We ran r2SCAN on hexagonal Li2Os2B (P63/mmc, no. 194) and found that its magnetization M is 0.05 μB/atom.
We ran r2SCAN+rVV10 on orthorhombic Hg3IBr5 (Cmc21, no. 36) and found that its theoretical band gap Eg is 2.38 eV.
We ran HSE06 on tetragonal CsAuI2Br (I4/mmm, no. 139) and found that its theoretical band gap Eg is 0.76 eV.
We ran HSE06 on tetragonal NaCdO (P4/nmm, no. 129) and found that its formation energy per atom is -0.80 eV/atom.
When shandite-type Ni3Tl2S2 is calculated with r2SCAN+rVV10, the formation energy per atom is -0.36 eV/atom.
When cubic ThMnNi4 (F-43m, no. 216) is calculated with r2SCAN, the shear elastic modulus is 57 GPa and the modulus of elasticity is 151 GPa.
We ran PBE on B2 YIr and found that its calculated density is 11.56 g/cm3, its decomposition energy ΔEd (compound minus competing phases) is 2 meV/atom, its cohesive energy of the solid is 6.55 eV/atom and its density of states at the Fermi energy is 0.46 per eV per atom.
When KFePdF6 (Pmna) (transition: Néel) is calculated with r2SCAN linear response, Monte Carlo, the AFM transition temperature T_N from linear-response Jij is 595 K.
As measured, Bi2Te3 (R-3m) has a smallest direct gap of 0.18 eV. When trigonal Bi2Te3 (bismuth telluride) (P-3m1, no. 164) is calculated with HSE06, the theoretical lowest direct bandgap is 1.03 eV.
We ran r2SCAN, on the structure from HSEsol, of the electrons alone, at long wavelengths on tetragonal ZnBe2Pt2S5 (I-4m2, no. 119) and found that its n_r2SCAN is 2.750 and its birefringence Δn (r2SCAN) is 0.015.
When rhombohedral ScNbN2 (R3m, no. 160) is calculated with HSE06, the theoretical band gap Eg is 0.58 eV.
When tetragonal BaCaSi (P4/nmm, no. 129) is calculated with PBE, the volume is 33.7 Å3/atom.
We ran r2SCAN on cubic Ca4Ga6O13 (I-43m, no. 217) and found that its formation energy per atom is -2.48 eV/atom.
When trigonal Na5Fe4O9 (P-3m1, no. 164) is calculated with r2SCAN+U, the calculated density is 4.11 g/cm3, the decomposition energy ΔEd (compound minus competing phases) is 46 meV/atom and the density of states at the Fermi energy is 0.12 per eV per atom.
When KCr3(SO4)2(OH)6 (R-3m) is calculated with r2SCAN+U, the shear elastic modulus is 44 GPa and the modulus of elasticity is 104 GPa.
As measured, FeF3 (Fd-3m) has an ordered moment of 3.32 μB (for Fe, by neutron scattering). As measured, FeF3 (R-3c) has a saturation magnetisation of 0.004 T (300 K, weak ferromagnetic moment). When rhombohedral FeF3 (iron(III) fluoride) (R-3, no. 148) is calculated with HSE06, the largest atom-resolved magnetic moment is 4.12 μ_B, the Js is 0.00 T and the energy by which FM order is favored over the best competing order is -9 meV per magnetic atom.
When orthorhombic Fe3ScO6 (Pna21, no. 33) is calculated with r2SCAN, the largest atom-resolved magnetic moment is 3.80 μ_B, the Js is 0.00 T and the energy by which FM order is favored over the best competing order is -211 meV per magnetic atom.
When trigonal K2PdF6 (potassium hexafluoropalladate(IV)) (P-3m1, no. 164) is calculated with r2SCAN+rVV10, the magnetization M is 0.00 μB/atom.
We ran r2SCAN on rhombohedral NiFe2NbO6 (R3, no. 146) and found that its magnetization M is 0.70 μB/atom.
When cubic perovskite barium titanate is calculated with PBE, the magnetization M is 0.00 μB/atom.
We ran r2SCAN+rVV10 on MnS (P42/mnm) and found that its theoretical lowest direct bandgap is 2.06 eV.
We ran PBE on cubic CaTbMg2 (Fm-3m, no. 225) and found that its volume is 29.2 Å3/atom.
When orthorhombic Li2NiF4 (lithium tetrafluoronickelate(II)) (Imma, no. 74) is calculated with PBE, the theoretical band gap Eg is 1.67 eV.
We ran PBE on cubic Ca2PtSn (F-43m, no. 216) and found that its volume is 22.3 Å3/atom.
When HfMn2 (Fd-3m) is calculated with PBE, the calculated density is 11.28 g/cm3, the decomposition energy ΔEd (compound minus competing phases) is -91 meV/atom, the cohesive energy of the solid is 4.97 eV/atom and the density of states at the Fermi energy is 0.81 per eV per atom.
When TiGeBr6 (P31m) is calculated with HSE06+D3, the volume is 31.0 Å3/atom.
We ran r2SCAN on hexagonal LaPt4Si (P6/mmm, no. 191) and found that its theoretical band gap Eg is 0.00 eV.
When tetragonal La2SnGe2 (P4/mbm, no. 127) is calculated with PBEsol, the calculated density is 7.05 g/cm3 and the density of states at the Fermi energy is 0.48 per eV per atom.
We ran r2SCAN+rVV10 on monoclinic CsPO3 (cesium metaphosphate) (P21, no. 4) and found that its magnetization M is 0.00 μB/atom.
We ran r2SCAN+U fit to orders on tetragonal Rb3FeF5 (P4/mmm, no. 123) (transition: Néel) and found that its mean-field T_N from exchange constants fitted to magnetic orderings is 103 K, its Curie-Weiss temperature from energy mapping is -106 K, its magnon bandwidth from energy mapping is 13 meV and its spin-wave velocity (total-energy mapping) is 6.0 km/s.
When CS3Cl4 (P-1) is calculated with r2SCAN+D4, the volume is 28.6 Å3/atom.
When tetragonal Li2BeP2 (P-421m, no. 113) is calculated with r2SCAN, the calculated density is 1.99 g/cm3, the decomposition energy ΔEd (compound minus competing phases) is 84 meV/atom and the cohesive energy of the solid is 3.30 eV/atom.